AuGaSTe(11-20) slab [R3m], 6.4-Å-thick slab by PBE -> surface energy 0.15 J m⁻²
La3Ti2AlO9 [P-3m1] by PBE -> total magnetic moment per atom 0.06 μB/atom
rock-salt tin selenide(110) slab [Fm-3m], 8.4-Å-thick slab by rev-vdW-DF2 -> electron affinity 4.02 eV; vs experiment: SnSe (orthorhombic (GeS-type, Pnma)): electron affinity 4.03 eV ((100) face, photoemission plus optical absorption)
rutile titanium dioxide(100) slab, 4.6-Å-thick slab by HSEsol -> calculated E_gap 4.91 eV; vs experiment: bulk TiO2 (rutile, P42/mnm): band gap 3.0 eV (direct)
intermetallic AuIn [Pm] by LDA -> ΔEf -0.12 eV atom⁻¹; vs experiment: AuIn (phase not stated): formation enthalpy -10.8 kcal/mol, or -0.234 eV/atom (298.15 K)
Cd2SSe [Cm], neutral interstitial S, 36-atom simulation cell, with respect to the elemental phases by r²SCAN -> formation energy E_f 1.21 eV
BiSbTe3, 2D slab, in-plane strain εxx = εyy = +0.8% by HSE06 -> calculated widest gap in the density of states around EF 1.096 eV, calculated energy gap between occupied and unoccupied states 1.096 eV
intermetallic Sc3In(111) slab [Pm-3m], 10.3-Å-thick slab by PET-MAD-S 1.6 (machine-learned potential) -> surface energy 1.32 J m⁻²
zinc-blende aluminum arsenide [F-43m], substitutional Eu impurity at the Al site, 1 out of 27 by PBE -> net spin magnetic moment per cell 6 Bohr magnetons, largest atomic spin magnetic moment 6.474 Bohr magnetons
HgZnSSe [R3m], neutral vacant Zn site (next to 4 S), 48-atom simulation cell, with respect to the elemental phases by MACE-MPA-0+D3(BJ) (machine-learned potential) -> formation energy E_f 2.90 eV
Ta2TeSe2S [P3m1] by rev-vdW-DF2 -> V/N 22.8 A^3/atom
Ce2NiSi3 (cerium nickel silicide) [P-6m2], (11-20) facet, 4.0-Å-thick slab by r²SCAN -> WF 3.97 eV
hcp aluminum by r²SCAN -> density of states within about 0.4 eV of the Fermi energy 0.381 states/eV per atom
Sn3SeTe2(11-20) slab [P-3m1], 4.5-Å-thick slab by PBEsol -> electron affinity 3.63 eV
2H-gallium arsenide by r²SCAN -> calculated E_gap 0.97 eV; vs experiment: GaAs (zincblende, F-43m): band gap 1.42 eV (298 K)
HfTiCl8 (hafnium titanium chloride) [P2], neutral vacant Cl site (site 4 of 4), 30 atoms per supercell by LDA -> calculated widest gap in the density of states around EF 2.385 eV, calculated energy gap between occupied and unoccupied states 0.034 eV
scandium tantalate [Pnc2], substitutional Hf impurity at the Sc site, 1 out of 4 by PBE (remark: doubtful: it includes the strain energy of another functional's geometry) -> substitution energy E_sub 1.24 eV
MnP2GeSe6 [C2], sheet, 2 layers by rev-vdW-DF2 -> total magnetic moment per atom 0.50 μB/atom
2H beta-gallium selenide, 2D slab, layer count 2 by r²SCAN -> electron affinity 3.77 eV; vs experiment: GaSe (phase not stated): electron affinity 3.35 eV
Ga3AlP4 (gallium aluminum phosphide) [Amm2], neutral vacant P site (next to 4 Ga), 32 atoms per supercell by PBE -> average nearest-neighbor outward relaxation at the defect site -0.156 Å, maximum displacement of a host atom from its unrelaxed position 0.164 Å
Ni2CuSn [Ama2] by PBE (remark: doubtful: it includes the strain energy of another functional's geometry) -> ΔEf -0.10 eV atom⁻¹
Li3AgPCl(11-20) slab [R3m], 10.6-Å-thick slab by PBEsol -> ionization potential (IP) 4.43 eV
Cu, (111) film, about 10 Å thick, with Au for the outermost Cu by PBEsol (remark: doubtful) -> WF 5.03 eV
SnBiSbS4, neutral vacant Sb site in a sheet, 28-atom simulation cell, with respect to the elemental phases by MACE-MPA-0 (machine-learned potential) -> formation energy E_f 0.97 eV
Cs2PbGeCl6 [Fm-3m] by PBEsol -> D_calc 3.971 g/cm3, average nearest-neighbour interatomic distance 2.868 Å, a-axis lattice constant 10.82 Å, mean interatomic distance between germanium and its 3 nearest neighbouring atoms 2.602 Å, mean interatomic distance between lead and its 3 nearest neighbouring atoms 2.811 Å
VTaO4 (vanadium tantalum oxide) [Cmmm], (010) facet, 10.0-Å-thick slab by MACE-MPA-0 (machine-learned potential) -> surface energy 0.51 J m⁻²
PbSc2SnO6 [R3] by SevenNet-0 (machine-learned potential) -> G_VRH 52.08 GPa, modulus of elasticity (Hill average) 138.2 GPa, elastic modulus C11 225.7 GPa, elastic modulus C12 114.7 GPa, elastic modulus C13 86.98 GPa, elastic modulus C33 182.9 GPa
IGZO [R3m], substitutional N impurity at the O site (next to 1 Ga and 3 Zn), 1 out of 16 by PBE -> net spin magnetic moment per cell 0.999 Bohr magnetons, largest atomic spin magnetic moment 0.371 Bohr magnetons
InAlPAs(010) slab [Pm], 18.4-Å-thick slab by PBE0@PBE -> calculated min. direct gap 2.610 eV
HfZr2CN2(010) slab [Imm2], 4.6-Å-thick slab by PBE -> average nearest-neighbour interatomic distance 2.215 Å, height difference between the highest and lowest nuclei in the film 2.375 Å, shortest interatomic distance 2.171 Å
yttrium orthoaluminate [R-3c] by r²SCAN -> calculated E_gap 5.67 eV
chalcopyrite magnesium germanium arsenide by PBEsol -> elastic modulus C44 36.30 GPa, isotropic Poisson ratio (VRH) 0.310, longitudinal sound velocity vl (polycrystalline) 4.663 km/s, aggregate shear-wave velocity VS 2.446 km/s, θD^el 279.9 K